compound & space group & case & experiment & method & remark & result \\
\hline
Mg$_{4}$Nb$_{4}$FeRu$_{3}$Ni$_{4}$ & P$\bar{4}$3m, No. 215 & - & - & r²SCAN & - & volume 14.3 Å³/atom \\
In6AlSb7 & R3m & -1.5% uniaxial strain along [1-100] & - & r²SCAN & - & energy relative to the unstrained cell 1.563 meV/atom; uniaxial stress, positive in tension -0.957 GPa \\
La$_{3}$Rh$_{4}$Sn$_{4}$ & Immm, No. 71 & - & - & vdW-DF-cx & - & density of states within about 0.4 eV of the Fermi level 0.660 states/eV per atom \\
Al$_{2}$STe$_{2}$ & Imm2, No. 44 & - & - & HSE & - & energy of formation -0.74 eV/atom \\
CoPd$_{4}$Ni$_{2}$Cu & P4mm, No. 99 & - & - & HSE & doubtful: the cell isn't fully relaxed & net moment 0.69 μB/atom \\
Mg$_{2}$AgAu$_{3}$Cd$_{10}$ & Cm, No. 8 & - & - & HSE & - & energy of formation -0.16 eV/atom \\
MgIn$_{2}$N & P6$_{3}$/mmc, No. 194 & - & - & r²SCAN & - & calculated band gap 0.00 eV \\
Ti2Cr2CN3 & Cmm2 & - & - & HSE & - & calculated band gap 0.00 eV \\
SeO$_{2}$ & P1, No. 1 & - & - & r²SCAN+D3(BJ) & - & calculated smallest direct gap 4.028 eV \\
NbWTa$_{2}$Te$_{8}$ & Pmm2, No. 25 & on the lattice of NbWRe2Te8 & - & MS0 & - & calculated band gap 0.00 eV \\
Pb$_{2}$Cd$_{3}$S$_{3}$Se$_{2}$ & R3m, No. 160 & - & - & SOGGA & - & mean electron mass 0.21 m_e \\
Mn$_{2}$Ti$_{2}$CSi$_{2}$ & I4/mmm, No. 139 & on the lattice of Mn2Zr2CSi2 & - & GGA-PBEsol & - & net moment 0.34 μB/atom \\
SnSi$_{5}$N$_{8}$ & I$\bar{4}$, No. 82 & - & - & DD-RSH-CAM & - & calculated smallest direct gap 5.590 eV \\
Nb$_{4}$SnC$_{3}$ & P6$_{3}$/mmc, No. 194 & - & - & TM & - & calculated band gap 0.00 eV \\
TiMn2Te6 & C2/m & +4.5% shear strain between [010] and [001] & - & r²SCAN+rVV10 & - & calculated band gap 0.00 eV \\
PtSn$_{4}$ & Ccce, No. 68 & - & volume = 23.39 Å³/atom (diffraction) & GGA-PBEsol & - & volume 23.3 Å³/atom \\
C$_{3}$H$_{6}$N$_{8}$ & P$\bar{1}$, No. 2 & +1% biaxial strain in the (001) plane & - & HSE06+D3(BJ) & doubtful & hole mass (harmonic mean over directions) 2.840 m_e \\
WPt$_{4}$Ni$_{3}$ & I4/mmm, No. 139 & - & - & HSE & - & calculated band gap 0.00 eV \\
CsK$_{2}$AsO$_{4}$ & I$\bar{4}$2m, No. 121 & - & - & rSCAN & doubtful & hole mass (harmonic mean over directions) 3.841 m_e \\
C$_{18}$H$_{8}$N$_{4}$O$_{2}$ & C2/m, No. 12 & - & - & LDA & - & calculated smallest direct gap 1.296 eV \\
Au2ZnSiSe2Te2 & C2 & - & - & PBE0 & - & calculated band gap 2.05 eV \\
Ti$_{2}$Cu$_{3}$Ni & Cmmm, No. 65 & - & - & r²SCAN & - & volume 12.9 Å³/atom \\
ilmenite-type LiNbO3 & R-3 & - & volume = 11.26 Å³/atom (diffraction) & PET-OMat-S (machine-learned potential) & - & volume 11.6 Å³/atom \\
SrRu2Ga5 & Immm & - & - & PET-OMat-S (machine-learned potential) & - & bulk modulus 61 GPa \\
ZrNi2Sb2 & I4/mmm & - & - & LAK & - & density of states within about 0.2 eV of the Fermi level 0.525 states/eV per atom \\
Ag$_{2}$CdSnTe$_{4}$ & I$\bar{4}$2m, No. 121 & - & - & PET-OMat-S (machine-learned potential) & - & energy of formation -0.24 eV/atom \\
LaF3 & Pmmn & - & LaF3 (P-3c1): optical gap = 10.1 eV (295 K, synchrotron VUV absorption edge) & PBE0-1/3 & - & calculated smallest direct gap 11.44 eV \\
Ge$_{4}$RuP$_{4}$ & P1, No. 1 & - & - & HSE & - & calculated band gap 1.97 eV \\
RuPtPdCu & F$\bar{4}$3m, No. 216 & on the lattice of FePtPdCu & - & r²SCAN & - & mean distance to the nearest neighbour 2.605 Å; mean distance from the Ru site to its 8 nearest neighbours 2.605 Å \\
C$_{8}$H$_{12}$O$_{4}$ & P$\bar{1}$, No. 2 & - & - & HSE06+D3(BJ) & - & lowest optical phonon at the zone centre (negative if imaginary) 76.56 cm⁻¹ \\
KIn$_{6}$ & Pm$\bar{3}$m, No. 221 & - & - & r²SCAN & - & density 3.697 g/cm³; mean distance to the nearest neighbour 3.039 Å; lattice constant a 6.889 Å; mean distance from the In site to its 5 nearest neighbours 2.909 Å \\
Pt$_{2}$Si & I4/mmm, No. 139 & +2% uniaxial strain along [110], other dimensions held & - & HSE & - & calculated band gap 0.00 eV \\